GGA-PBEsol run on tetragonal VNi₂Ir [P4/mmm, No. 123] finished: average volume per atom = 12 Å^3/atom
r²SCAN run on triclinic Mn₂Fe₅ [P1̄, No. 2] finished: formation energy of the most stable exchange antisite pair = -0.21 eV
G0W0 from r2SCAN run on tetragonal KHoTe₄ [P4/nbm, No. 125], atoms: as cut (remark: 4f levels left out) finished: calculated fundamental band gap from G₀W₀ = 0.95 eV
r²SCAN run on TiNiZn2 [Fm-3m] finished: modulus of rigidity = 48 GPa, Young's modulus of elasticity = 129 GPa
r²SCAN run on orthorhombic cesium ferrate [Pnma, No. 62], (001) surface finished: surface energy per unit area = 0.2 J/m²
r2SCAN+rVV10 run on monoclinic Cs₄TlBi₃ [P2₁/c, No. 14] finished: weighted surface energy γ̄ (Wulff shape) = 0.27 J/m², largest {hkl} Wulff area fraction = 31 %, ECS flatness = 1.05, elongation ratio of the Wulff shape = 1.3, sphericity Ψ of the equilibrium particle shape = 0.92, E_form (5 nm NP) = -0.386 eV atom⁻¹
HISS run on orthorhombic Na₂BeSiO₄ [Pca2₁, No. 29] finished: calculated bandgap energy Eg from HISS = 7.61 eV, calculated excess of the smallest direct bandgap over the fundamental bandgap at the HISS level = 0.08 eV
r²SCAN run on PrRh2Zn4 [I4/mmm] finished: mass per unit volume = 8.96 g/cm^3, energy above the lowest-energy combination of other phases = 83 meV per atom, D(EF) = 0.44 per eV per atom
HSE run on ZnP2 [C2/c] finished: calculated direct band gap = 1.35 eV; vs experiment: ZnP2 (P43212): smallest direct gap 2.46 eV (at an unstated temperature)
r²SCAN run on MoSi2-type FeAl₂ [I4/mmm, No. 139] finished: mass per unit volume = 4.81 g/cm^3, energy above the lowest-energy combination of other phases = -21 meV per atom, atomization energy per atom = 4.21 eV atom⁻¹, D(EF) = 0.01 per eV per atom
r2SCAN+rVV10 run on BaTaS3 [P63/mmc], (21-30) surface finished: electron work function = 3.6 eV
r²SCAN run on orthorhombic Y₂Co₂Al [Immm, No. 71] finished: average volume per atom = 19 Å^3/atom
r²SCAN run on trigonal BiGaTeO₆ [P3̄1c, No. 163] finished: average volume per atom = 13 Å^3/atom
r²SCAN run on hexagonal Sc₃Ni₂In₄ [P6̄, No. 174] finished: calculated bandgap energy = 0.0 eV
r2SCAN+D4 run on monoclinic Al₂Te₄O₁₁ [P2₁/c, No. 14] finished: modulus of rigidity = 43 GPa, Young's modulus of elasticity = 105 GPa
r²SCAN run on monoclinic Zr₅O₂N [C2/c, No. 15] finished: surface energy of the most stable facet and termination = 1.76 J/m², Φ (lowest-energy face, lowest-energy termination) = 2.67 eV
GGA-PBEsol run on rhombohedral Sc₃AsTe₂ [R3̄m, No. 166] finished: net magnetic moment μ = 0.0 μ_B/atom
r²SCAN run on rhombohedral Hf₇N [R3̄, No. 148], (022̄1) surface finished: surface energy per unit area = 2.0 J/m²
r2SCANh run on triclinic Mg₈Hg₃BeS₁₂ [P1, No. 1] finished: net magnetic moment μ = 0.0 μ_B/atom
r²SCAN run on cubic LiZn₂Ga [Fm3̄m, No. 225] finished: E_form = -0.1 eV atom⁻¹
r2SCAN+rVV10 run on orthorhombic Tb₂SbSe [Pmmn, No. 59] (remark: 4f levels left out) finished: calculated bandgap energy = 0.0 eV
the study of a defect (r2SCAN, against HSE06's band edges) run on rhombohedral Y₃InO₆ [R3̄, No. 148], Feᵢ finished: E_f(defect) at EF = (EV + EC)/2 for the most favorable chemical potentials = 2.05 eV, interstitial E_f at EF = Eg/2 (elemental chemical potential) = 2.05 eV
r2SCAN+rVV10 run on triclinic Hg₈Zn₃VSe₁₂ [P1, No. 1] finished: compression modulus = 55 GPa
r²SCAN run on monoclinic Ca₃MoO₆ [P2₁/c, No. 14], (112̄) surface finished: surface energy per unit area = 1.1 J/m²